DFT results

hexagonal SrZnSi (P6$_{3}$/mmc, hexagonal); DFT-PBEsol (remark: without LO-TO splitting); highest zone-center phonon 293 cm⁻¹
SrCa4CdTe6 (C2/m); DFT-r2SCAN (remark: without LO-TO splitting); highest zone-center phonon 203 cm⁻¹
C5H3ClN2O2 (P1), at 6 GPa; rVV10 (remark: without LO-TO splitting); highest zone-center phonon 3192 cm⁻¹
trigonal RbYS$_{2}$ (P$\bar{3}$m1, trigonal); DFT-r2SCAN (remark: without LO-TO splitting); highest zone-center phonon 274 cm⁻¹
In7Zn2 (P-31m); HSE12s (remark: without LO-TO splitting); highest zone-center phonon 131 cm⁻¹
rhombohedral Zr$_{3}$Te$_{2}$Se (R32, rhombohedral); DFT-HSE06 (remark: without LO-TO splitting); highest zone-center phonon 240 cm⁻¹
trigonal NbTaSi$_{2}$C$_{4}$ (P3m1, trigonal), uniaxial strain ε = -1.6% along [11$\bar{2}$0]; PET-OMAD-S (machine-learned potential) (remark: without LO-TO splitting); highest zone-center phonon 726 cm⁻¹
tetragonal AgCu$_{2}$AsTe$_{4}$ (I$\bar{4}$2m, tetragonal), (001) biaxial strain, ε = -0.8%; DFT-PBEsol (remark: without LO-TO splitting); highest zone-center phonon 195 cm⁻¹
monoclinic InAl$_{3}$Sb$_{2}$As$_{2}$ (Cm, monoclinic), (010) biaxial strain, ε = -0.8%; DFT-PBEsol (remark: without LO-TO splitting); highest zone-center phonon 355 cm⁻¹
solid hydrogen peroxide (HO), +2.4% (110) biaxial strain, out-of-plane dimension fixed; HSE06+D3 (remark: without LO-TO splitting); highest zone-center phonon 3448 cm⁻¹
NbSn2 (I4/mcm); DFT-HSE06 (remark: without LO-TO splitting); highest zone-center phonon 241 cm⁻¹
Ba$_{2}$GdSbO$_{6}$ double perovskite; DFT-HSE06 (remark: without LO-TO splitting); highest zone-center phonon 772 cm⁻¹
rhombohedral elemental selenium (R$\bar{3}$, rhombohedral), P = 6 GPa; r2SCAN+D3(BJ) (remark: without LO-TO splitting); highest zone-center phonon 231 cm⁻¹; vs lab value: Se (P3221) at ambient pressure: highest zone-centre phonon 237 cm⁻¹ (Raman-active A1 mode)
orthorhombic Zr$_{4}$CN (Cmmm, orthorhombic), (010) biaxial strain, ε = -2%; HSEsol (remark: without LO-TO splitting); highest zone-center phonon 642 cm⁻¹
trigonal CaAu$_{2}$AgZn$_{2}$ (P$\bar{3}$m1, trigonal); MACE-MPA-0 (machine-learned potential) (remark: without LO-TO splitting); highest zone-center phonon 155 cm⁻¹
Ca2Nb2O7 (C2/m); DFT-PBEsol (remark: without LO-TO splitting); highest zone-center phonon 865 cm⁻¹
Y2TaNbSe8 (C2); DFT-r2SCAN (remark: without LO-TO splitting); highest zone-center phonon 277 cm⁻¹
rhombohedral Ca$_{2}$Zn$_{3}$Se$_{4}$Te (R3m, rhombohedral); DFT-PBEsol (remark: without LO-TO splitting); highest zone-center phonon 274 cm⁻¹
rhombohedral NiB$_{4}$ (R$\bar{3}$m, rhombohedral), +2% (0001) biaxial strain, out-of-plane dimension fixed; MACE-MPA-0 (machine-learned potential) (remark: without LO-TO splitting); highest zone-center phonon 719 cm⁻¹
cubic CsKTe (F$\bar{4}$3m, cubic); DFT-PBEsol (remark: without LO-TO splitting); highest zone-center phonon 86 cm⁻¹
tetragonal Ba$_{3}$Sc$_{2}$S$_{6}$ (I4/mmm, tetragonal), same cell size and shape as Ba$_{3}$Lu$_{2}$S$_{6}$; r2SCAN+D3(BJ) (remark: without LO-TO splitting); highest zone-center phonon 412 cm⁻¹
monoclinic Ca$_{2}$PbBr$_{6}$ (C2/m, monoclinic); r2SCAN+D3(BJ) (remark: without LO-TO splitting); highest zone-center phonon 231 cm⁻¹
monoclinic SrAl$_{4}$S$_{7}$ (C2/c, monoclinic), uniaxial strain ε = +2% along [010]; DFT-PBEsol (remark: without LO-TO splitting); highest zone-center phonon 515 cm⁻¹
Zn₂AsBr (P4̄m2); PET-OMAD-S (machine-learned potential) (remark: without LO-TO splitting); highest zone-center phonon 292 cm⁻¹